DFT results

At the PBEsol level, Ga₃Al₅N₈ (Cm) (-1.5% biaxial strain parallel to (001), zero out-of-plane strain) shows a calculated band gap Eg of 3.42 eV.
According to PET-OMAD-S (machine-learned potential), Cs₂RbInF₆ (Fm3̄m) has an average volume per atom of 21.0 Å³ per atom.
At the PBEsol level, a sheet of SnS2 (+1.6% uniaxial strain along a shortest lattice vector) shows a total energy per atom referenced to zero strain of 1.862 meV per atom and an in-plane uniaxial stress (+ tensile, − compressive) of 1.065 N/m.
At the PBE0 level, AlBNAs (P6̄m2) (fixed AlBNP cell) shows a calculated minimum direct band gap of 1.511 eV.
According to LAK, SiC (Cm) has a DOS near EF (about ±0.2 eV) of 0.158 states/eV per atom.
At the PBE level, Sr₂TiPbO₆ (Fm3̄m) (fixed Ba₂TiPbO₆ cell) (remark: without LO-TO splitting) shows a highest-frequency Γ mode without LO–TO splitting of 690 cm-1.
At the PBEsol level, a 2D sheet of vanadium(IV) sulfide (biaxial strain ε∥ = -1.2%) shows a total energy per atom referenced to zero strain of 3.297 meV per atom and an average in-plane stress σ2D (+ tensile, − compressive) of -1.453 N/m.
At the PET-OMat-S (machine-learned potential) level, CoNi3Si8 (C2/m) shows an average volume per atom of 13.1 Å³ per atom.
At the PBE level, Cd₂Bi (P6̄m2) shows a DOS near EF (about ±0.2 eV) of 0.470 states/eV per atom, an average Fermi velocity of 9.348 10⁵ m/s and an E − E(P6/mmm) of -0.83 meV per atom.
At the PBEsol level, CuO (Fm-3m) (at 4 GPa) shows an average volume per atom of 8.9 Å³ per atom. In experiments on CuO (C2/c) at ambient pressure, the volume is 9.85 Å³/atom (diffraction).
At the PET-MAD-S 1.6 (machine-learned potential) level, antifluorite dimagnesium germanide (at 1 GPa) shows an average volume per atom of 21.1 Å³ per atom.
According to optB86b-vdW, SrZnTaO₄ (I4mm) (fixed SrZnRuO₄ cell) has a DOS near EF (about ±0.2 eV) of 0.298 states/eV per atom.
According to PBE, Zr₉WMn₃Ni (P6₃/mmc) has an average volume per atom of 19.0 Å³ per atom.
According to SevenNet-0 (machine-learned potential), hcp palladium has a bulk modulus B of 163 GPa. In the lab, Pd (cubic, Fm-3m) shows a bulk modulus of 193.06 GPa (298 K).
According to PBEsol, Fe₃Co₃Pd₂Ni₄ (Cm) (+3.6% [100] uniaxial strain) has an a-axis lattice constant of 4.522 Å, a b of 7.484 Å, a length of lattice vector c of 8.318 Å, a crystallographic density Dx of 9.480 g/cm3, an avg. NN distance rNN of 2.456 Å and a minimum first-shell coordination distance d_min of Ni of 2.435 Å.
According to PBE, YTe (P-6m2) has a DOS near EF (about ±0.2 eV) of 1.358 states/eV per atom, an average Fermi velocity of 2.665 10⁵ m/s, a polycrystalline shear modulus in the Voigt-Reuss-Hill approximation of 34.84 GPa, a Young's modulus (Voigt–Reuss–Hill average) of 87.54 GPa, an elastic modulus C11 of 84.85 GPa and an elastic modulus C12 of 40.15 GPa.
According to r²SCAN, Ni₃Sn₂Sb₂ (C2/m) (biaxial ε∥ = +1%, (001) plane) has a DOS near EF (about ±0.2 eV) of 0.406 states/eV per atom, a total energy per atom referenced to zero strain of 1.902 meV per atom and an average in-plane stress (σxx + σyy)/2 (tensile > 0) of 1.630 GPa.
At the r²SCAN level, YSc₄InN₆ (C2/m) (biaxial ε∥ = +0.8%, (001) plane) (remark: doubtful) shows an electron effective mass of 0.41 m0.
At the PBEsol level, τ-MnAl (P4/mmm) shows an elastic modulus C12 of 49.61 GPa, an elastic modulus C13 of 117.6 GPa, an elastic modulus C33 of 163.4 GPa, an elastic modulus C44 of 135.3 GPa and a maximum local spin moment of 2.230 Bohr magnetons. In the lab, MnAl (τ, P4/mmm) shows an ordered moment of 1.94 μB (for Mn).
According to PBE, cubic BaTiO3 (Pm-3m) (+3% uniaxial strain along [001]) (remark: doubtful) has a hole effective mass (harmonic mean over directions) of 1.167 m0.
At the MACE-MPA-0 (machine-learned potential) level, Ba₄PbTi₅O₁₅ (P4/mmm) (under uniaxial strain of -1.5% in the [110] direction, other dimensions fixed) shows a total energy per atom referenced to zero strain of 2.972 meV per atom and a uniaxial stress (tension positive) of -4.972 GPa.
At the PET-OMAD-S (machine-learned potential) level, W₃Mo₅N₈ (P3̄m1) (biaxial ε∥ = -2%, (0001) plane) shows a total energy per atom referenced to zero strain of 16.09 meV per atom and an average in-plane stress (σxx + σyy)/2 (tensile > 0) of -13.54 GPa.
At the WC level, TiTeSe (P3m1) (on the lattice of PdTeSe) shows an average Fermi velocity of 2.237 10⁵ m/s.
According to PET-MAD-S 1.6 (machine-learned potential), Mg₂CdZnSe₄ (Pm) (-1% [100] uniaxial strain) has a total energy per atom referenced to zero strain of 0.539 meV per atom and a uniaxial stress (tension positive) of -0.662 GPa.
According to PBE0, BP (F-43m) (on the lattice of BAs) has a calculated band gap Eg of 2.97 eV. As measured, unstrained BP (F-43m) has a band gap of 2.0 eV (300 K).
According to RPBE, MnFe₃ (P4/mmm) (biaxial ε∥ = +2%, (110) plane) has a DOS near EF (about ±0.2 eV) of 1.143 states/eV per atom, an average Fermi velocity of 2.604 10⁵ m/s, a spin polarization near EF of 50.20 %, a maximum local spin moment of 2.221 Bohr magnetons, a total energy per atom referenced to zero strain of 5.764 meV per atom and an average in-plane stress (σxx + σyy)/2 (tensile > 0) of 4.470 GPa.
At the MACE-MPA-0 (machine-learned potential) level, Ge₂O₃ (P2₁/c) (remark: without LO-TO splitting) shows a highest-frequency Γ mode without LO–TO splitting of 603 cm-1.
At the LDA level, Ni₉Al₂Ge (P4/mmm) (biaxial ε∥ = +2.25%, (100) plane) (remark: doubtful) shows a DOS near EF (about ±0.4 eV) of 0.814 states/eV per atom and a spin polarization near EF of -14.50 %.
At the LDA+U level, a 2D sheet of SbVC₂ (remark: doubtful) shows a conduction band minimum below the vacuum level of 5.78 eV.
At the LDA level, zinc germanium dinitride (P6̄m2) shows a DOS near EF (about ±0.2 eV) of 0.384 states/eV per atom.
At the LDA level, Al₃PAs₂ (I4̄m2) (+1.5% [100] uniaxial strain) shows a static relative permittivity of 11.2.
According to r²SCAN, hafnium titanate (P4̄m2) has an a-axis lattice constant of 3.476 Å, a length of lattice vector c of 5.160 Å, a crystallographic density Dx of 7.731 g/cm3, an avg. NN distance rNN of 1.976 Å, a minimum first-shell coordination distance d_min of Hf of 1.998 Å and a largest Hf–ligand distance in the first coordination shell of 1.998 Å. In experiments on HfTiO4 (Pbcn), the density is 7.21 g/cm³.